DFT results

- Mg2CdP2 (P3m1): SCAN atomic volume 19.8 Å^3/atom
- NiSn (P213): HSE12s atomic volume 15.8 Å^3/atom [experimental value: NiSn (P63/mmc): volume = 18.18 Å³/atom (diffraction)]
- Sn2Si5Ge (Pm): GGA-PBEsol atomic volume 23.5 Å^3/atom
- TiNb3Co4Ni2Al2 (Cm): r²SCAN atomic volume 13.1 Å^3/atom
- LaRhAu2 (I4/mmm): mBEEF atomic volume 19.3 Å^3/atom
- Ga7As5Sb2 (I-4m2): GFN1-xTB (tight binding) atomic volume 25.5 Å^3/atom
- Hf3Rh2Cu (P4/mmm): r2SCAN+rVV10 atomic volume 16.9 Å^3/atom
- SrCrF6 (P312): r²SCAN atomic volume 15.5 Å^3/atom [experimental value: SrCrF6 (R-3m): volume = 12.52 Å³/atom (diffraction)]
- SnSi7 (P-4m2), +0.5% biaxial strain in the (001) plane: GFN1-xTB (tight binding) atomic volume 23.2 Å^3/atom
- Ba2AuCu (R3m): r²SCAN atomic volume 38.3 Å^3/atom
- Zr3VCo2 (Fmm2): HSE atomic volume 16.8 Å^3/atom
- Hf4TaW3Si4 (I-42m), (001) plane strained biaxially by -0.75%: r²SCAN atomic volume 16.8 Å^3/atom